Computed values

formula	space group	system	method	volume [Å³ per atom]	measured
Pb₂Zn₃S₅	R3m	pressure: 6 GPa	r2SCAN	22	-
CuRhAl₄	Cmmm	-	PBEsol	14	-
rock-salt CdTe	Fm3̄m	-	LAK	30	CdTe (F-43m): volume 34.01 Å³/atom (diffraction)
Fe6BP2	P-62m	no spin	PBEsol	10	-
Y₃Ir₂AgIn₃	P6̄2m	pressure: 4 GPa	PBEsol	20	-
ordered Mo₀.₅W₀.₅Ir₂Ga	P4/mmm	-	r2SCAN	14	-
Hg₄SnSe₂Te₃	Imm2	-	PBEsol	26	-
Fe₃Ni₂	P4/mmm	-	EAM (force field)	11	-
ZrPd₅In	P4/mmm	-	SG4	17	-
Au₅Ag₄Bi	P3m1	-	PBEsol	20	-
Mn3Co5Pt2	P3m1	-	PET-OMat-S (machine-learned potential)	12	-
GaVSe₄	Pnc2	-	LDA	20	-